First-principles data

PET-OMat-S (machine-learned potential) gives chromium(II,III) fluoride (C2/c, monoclinic) (-0.75% uniaxial strain parallel to [010]) a volume of 13.6 Å³ per atom. When unstrained Cr2F5 (C2/c) is measured, the volume is 12.87 Å³/atom (diffraction). PET-MAD-S 1.6 (machine-learned potential) predicts that Hg₆S₃Se₂Te (P3m1, trigonal) has a volume of 28.8 Å³ per atom. PW91 predicts that ordered Hf₀.₂₅Zr₀.₇₅O₂ (P4̄m2, tetragonal) has a volume of 11.4 Å³ per atom. PET-OMat-S (machine-learned potential) predicts that BaSrNiWO₆ (F4̄3m, cubic) has a volume of 13.3 Å³ per atom. GGA-PBEsol gives GaAlNP (Cm, monoclinic) (ε_biax = +0.8% in the (001) plane) a volume of 15.2 Å³ per atom. GFN1-xTB (tight binding) predicts that GeSi₂N₄ (P2₁/m, monoclinic) (ε_biax = -0.8% in the (001) plane) has a volume of 11.7 Å³ per atom. GGA-PBE gives 4H-silicon carbide (P6₃mc, hexagonal) (under 9 GPa) a volume of 10.1 Å³ per atom. As measured, SiC (R3m) at ambient pressure has a volume of 10.36 Å³/atom (diffraction). MACE-MPA-0 (machine-learned potential) gives BaSrRu2O6 (Fm-3m) a volume of 13.0 Å³ per atom. MACE-MPA-0 (machine-learned potential) predicts that sodium cobalt oxide (C2/m, monoclinic) (remark: doubtful: it relaxed to a cell whose proportions differ from the given one's by over 8%) has a volume of 10.0 Å³ per atom. rev-vdW-DF2 predicts that HfSnS₃Se (P3m1, trigonal) (+2.4% uniaxial strain parallel to [11̄00]) has a volume of 23.6 Å³ per atom. PBE+D3 predicts that rhombohedral potassium hexafluoroarsenate (+3% uniaxial strain parallel to [112̄0]) has a volume of 14.5 Å³ per atom. In the lab, unstrained KAsF6 (R-3) shows a volume of 14.17 Å³/atom (291 K, diffraction). GFN1-xTB (tight binding) gives B₆N₅P (R32, rhombohedral) a volume of 10.2 Å³ per atom. GGA-PBEsol gives MoSnS4 (Cmmm) a volume of 20.8 Å³ per atom. r²SCAN gives Na₂SrGeS₄ (I4̄2m, tetragonal) (-3% uniaxial strain parallel to [001]) a volume of 23.6 Å³ per atom. Experiment gives unstrained Na2SrGeS4 (R3c) a volume of 23.15 Å³/atom (296 K, diffraction). SevenNet-l3i5+D3(BJ) (machine-learned potential) gives ZrGeSi4N8 (R3m) (+2% biaxial strain in the (11-20) plane) a volume of 9.8 Å³ per atom. GGA-PBE predicts that CaMgNb₂P₄ (calcium magnesium niobium phosphide) (P4/mmm, tetragonal) has a volume of 18.0 Å³ per atom. PET-OMat-S (machine-learned potential) gives the Sc-Nb-Co-Bi compound ScNbCo₂Bi₂ (R3m, rhombohedral) a volume of 19.4 Å³ per atom. GGA-PBEsol predicts that half-Heusler TiCoAs (F4̄3m, cubic) has a volume of 14.2 Å³ per atom. r²SCAN gives α-vanadia (ε_biax = -2.4% in the (001) plane) a volume of 12.6 Å³ per atom. When unstrained V2O5 (Pmmn) is measured, the volume is 12.65 Å³/atom (diffraction). GGA-PBEsol predicts that CuInO₃ (copper indium oxide) (R3m, rhombohedral) (-0.8% uniaxial strain parallel to [0001]) has a volume of 11.3 Å³ per atom. optB88-vdW predicts that inverse perovskite lithium barium fluoride has a volume of 12.9 Å³ per atom. MACE-MPA-0 (machine-learned potential) predicts that YAl₂GaN₄ (yttrium aluminum gallium nitride) (I4/mmm, tetragonal) has a volume of 10.9 Å³ per atom. PBE+U gives NaNiAsO₄ (R3̄, rhombohedral) a volume of 13.9 Å³ per atom. LDA predicts that the Ti-Ta-Co compound Ti₃TaCo₁₂ (R3̄m, rhombohedral) has a volume of 10.8 Å³ per atom. GGA-PBE predicts that ordered Mg₇Al₀.₅Ga₀.₅ (P6̄m2, hexagonal) has a volume of 21.9 Å³ per atom. revTPSS gives the Be-Co compound BeCo (Pm3̄m, cubic) a volume of 8.5 Å³ per atom. Experiment gives it a volume of 8.85 Å³/atom (diffraction). LDA gives PbPt₃S₄ (lead platinum sulfide) (Pmmm, orthorhombic) a volume of 20.4 Å³ per atom. r²SCAN gives TaV₂MoCN₃ (P3m1, trigonal) a volume of 9.6 Å³ per atom. GGA-PBE gives fluorite-type nickel disilicide (under 8 GPa) a volume of 12.8 Å³ per atom. In experiments on NiSi2 (Fm-3m) at ambient pressure, the volume is 13.17 Å³/atom (diffraction). PET-OMAD-S (machine-learned potential) gives baddeleyite-type TaNO (-3.6% uniaxial strain parallel to [001]) a volume of 10.4 Å³ per atom. Experimentally, unstrained TaNO (P21/c) has a volume of 10.66 Å³/atom (diffraction). optB88-vdW predicts that Si4C3Ge (P3m1) has a volume of 13.6 Å³ per atom. MACE-MPA-0+D3(BJ) (machine-learned potential) gives VSnS₄ (vanadium tin sulfide) (P3m1, trigonal) (ε_biax = -0.75% in the (0001) plane) a volume of 19.4 Å³ per atom.